DFT results

[r2SCAN] MoFeSi (F-43m): formation energy = -0.2 eV per atom
[PBEsol] ZrGeSi (Cmcm): formation energy = -0.7 eV per atom
[r2SCAN] Ba2MoO3F4 (Cc): shear modulus = 28 GPa, Young's modulus = 73 GPa
[r2SCAN] CaGa2SiO6 (P2_1/c): volume = 11 Å³ per atom
[r2SCAN] Re3B4 (P6_3/mmc): bulk modulus = 353 GPa
[r2SCAN] Ni16Ge14BAs (Pm): formation energy = -0.2 eV per atom
[r2SCAN] Sr2MgTaO5F (Cm): magnetic moment = 0.0 μB per atom
[r²SCAN+rVV10] AgGaP2S6 (P21): volume = 21 Å³ per atom
[r²SCAN+rVV10] Hf16Ta4TlC16Sb8 (R3m): formation energy = -0.8 eV per atom
[HSE06] zinc cyanamide (I-42d): calculated band gap = 4.9 eV; vs measured: band gap = 4.32 eV (indirect gap)
[HSE06] Tl2(CN2)3 (R-3c): magnetic moment = 0.0 μB per atom
[HSE06] Y3AsS3 (I4_132): calculated band gap = 1.4 eV
[r2SCAN] rutile HfO2 (P42/mnm): magnetic moment = 0.0 μB per atom
[DD-r²SCANH with spin-orbit coupling] LuCuSe2 (C2/m): excess of the least direct gap over the band gap by DD-r2SCANH = 0.10 eV
[r²SCAN+rVV10] CsMgHfF7 (Cmcm): formation energy = -3.9 eV per atom
[r2SCAN] Pd3Tl (P6_3/mmc): bulk modulus = 146 GPa
[r2SCAN] ZnAl (R-3m): bulk modulus = 89 GPa
[HSE06] CaSc7V7O28(SO4) (Cm): calculated band gap = 4.4 eV
[r²SCANh] Mg8Nb7O24(HCO3) (Pm): formation energy = -2.7 eV per atom
[r2SCAN] In2Ti6N7 (P6_3/mmc): magnetic moment = 0.0 μB per atom
[r2SCAN] Be2GeSiBN5 (C2), (112) surface (remark: may be polar): surface energy = 2.5 J/m²
[HSE06] Nb(S2)(P2S6) (Cmce): calculated least direct gap = 2.31 eV, calculated band gap with spin-orbit coupling = 2.25 eV
[r2SCAN] CoSn2 (I4/mcm): formation energy = 0.1 eV per atom
[r2SCAN] Ni7Pd (Fm-3m): calculated band gap = 0.0 eV